First-principles data

cubic nickel monoxide, start: HSE06 / G₀W₀@HSE06 / band gap by G0W0 from HSE06: 5.00 eV / least direct gap within one spin by G0W0 from HSE06: 5.37 eV / splitting of the conduction edge between the spins by G0W0 from HSE06: 0.00 eV / splitting of the valence edge between the spins by G0W0 from HSE06: 0.00 eV [experiment: band gap 4.0 eV (rocksalt (cubic))]
wolframite-type manganese(II) molybdate, start: HSE06 / G₀W₀@HSE06 / band gap by G0W0 from HSE06: 2.85 eV / least direct gap within one spin by G0W0 from HSE06: 2.98 eV / splitting of the conduction edge between the spins by G0W0 from HSE06: 0.00 eV / splitting of the valence edge between the spins by G0W0 from HSE06: 0.00 eV
monoclinic Na3Mn2SbO6 in C2/m, no. 12, start: HSE06 / G₀W₀@HSE06 / band gap by G0W0 from HSE06: 4.22 eV / least direct gap within one spin by G0W0 from HSE06: 4.22 eV / splitting of the conduction edge between the spins by G0W0 from HSE06: 0.00 eV / splitting of the valence edge between the spins by G0W0 from HSE06: 0.00 eV